Simulation summary

[DFT-PBEsol] Ga2AgAu5 (space group I4/mcm), neutral vacant Ga site, simulation box of 32 atoms: mean density of states in a window of roughly ±0.4 eV centred on EF = 0.261 states/eV per atom
[hybrid DFT (HSE06)] Ga5InN5As (space group Cm), neutral vacant N site (site 4 of 5), relative to the pure elements, supercell of 36 atoms (remark: doubtful: it includes the strain energy of another functional's geometry): formation enthalpy = 1.71 eV
[PBEsol+DMFT] NiPdCo2 (space group I-4m2), (100)-oriented surface, 3.6 Å slab: highest long-lived on-site d-electron moment in the paramagnetic (PM) phase = 1.849 μ_B, maximum equal-time d-shell moment = 1.956 μ_B
[BLYP] In2Pt2Sr (space group C2/m), (110)-oriented surface, 12.1 Å slab: work function φ = 3.85 eV
[DFT (r2SCAN)] oP10-iron tetraboride: lattice parameter a = 4.509 Å, unit-cell parameter b = 5.251 Å, lattice parameter c = 3.000 Å [expt.: a = 4.579, b = 5.298, c = 2.999 Å (diffraction, on the paper's own axes)]
[hybrid DFT (HSE06)] Sr2TeBr2 (space group P-3m1), (11-20)-oriented surface, 4.7 Å slab: ionization energy = 6.00 eV
[DFT-PBEsol] Ga4P3Sb (space group I-42m), (100)-oriented surface, 14.0 Å slab: computed band gap Eg = 0.20 eV
[DFT (r2SCAN)] Zn6Nb2Ti (space group P6/mmm), (10-10)-oriented surface, 18.9 Å slab: computed band gap Eg = 0.00 eV